rhombohedral CsAcPo2 (R3m, rhombohedral) by HSEsol -> volume per atom 48 Å³ per atom
monoclinic SrBiSb (P21/m, monoclinic) by r²SCAN -> volume per atom 33 Å³ per atom
beta-copper mercury iodide by r²SCAN+rVV10 -> volume per atom 32 Å³ per atom; vs lab value: volume = 32.45 Å³/atom (diffraction)
hexagonal NaMn6Ge6 (P6/mmm, hexagonal) by r²SCAN -> volume per atom 15 Å³ per atom
tetragonal CaFeF4 (I4/mcm, tetragonal) by r²SCAN+U -> volume per atom 13 Å³ per atom
(CNCl)2(CO2) (C2/m) by r²SCAN+D4 -> volume per atom 18 Å³ per atom
orthorhombic HoOsB2 (Pnma, orthorhombic) by GGA-PBE -> volume per atom 12 Å³ per atom
orthorhombic holmium aluminate (Pnma, orthorhombic) by HSE -> volume per atom 10 Å³ per atom; vs lab value: volume = 10.17 Å³/atom (diffraction)
tetragonal Pt5Si2 (I4/mmm, tetragonal) by r²SCAN -> volume per atom 16 Å³ per atom
tetragonal U2Ni2Sn (P4/mbm, tetragonal) by r²SCAN -> volume per atom 20 Å³ per atom
tetragonal MgNiP (I41md, tetragonal) by r²SCAN -> volume per atom 15 Å³ per atom
monoclinic TlAlAs2O6 (P21, monoclinic) by r²SCAN+rVV10 -> volume per atom 18 Å³ per atom
GdHS (P63/mmc) by r²SCAN -> volume per atom 16 Å³ per atom
tetragonal CaMnSn (P4/nmm, tetragonal) by r²SCAN+rVV10 -> volume per atom 25 Å³ per atom; vs lab value: volume = 25.13 Å³/atom (diffraction)
Na2La2Fe2Cl3 (P-3m1) by r²SCAN -> volume per atom 23 Å³ per atom
triclinic K9(CN2)4(N3) (P1, triclinic) by r²SCAN -> volume per atom 19 Å³ per atom